Zn2CaO3 (space group C2)
functional: DFT-PBEsol
V/N: 13.3 A^3/atom

AlGa3SbPAs2 (space group Pm), biaxial ε∥ = +0.75%, (001) plane
functional: DFT-PBEsol
V/N: 23.7 A^3/atom

TiHfSr2O6 (space group P4/mbm)
functional: DFT-PBEsol
V/N: 12.6 A^3/atom

W2Ta (space group Fmmm), biaxial ε∥ = +1.5%, (001) plane
functional: DFT-r2SCAN
V/N: 16.7 A^3/atom

AgAu2N (space group P4/mmm)
functional: SevenNet-l3i5 (machine-learned potential)
V/N: 19.9 A^3/atom

calcium titanium oxide (CaTiO3) (space group P4mm)
functional: RPBE+U
remark: doubtful: it relaxed to a cell whose proportions differ from the given one's by over 8%
V/N: 13.7 A^3/atom
expt.: CaTiO3 (Pnma): volume 11.17 Å³/atom (diffraction)

InGaN2 (space group P63mc), at 4 GPa
functional: DFT-PBEsol
V/N: 12.2 A^3/atom

GaCo3Mn3Ge (space group P4mm), +1% [001] uniaxial strain
functional: DFT-PBEsol
V/N: 11.4 A^3/atom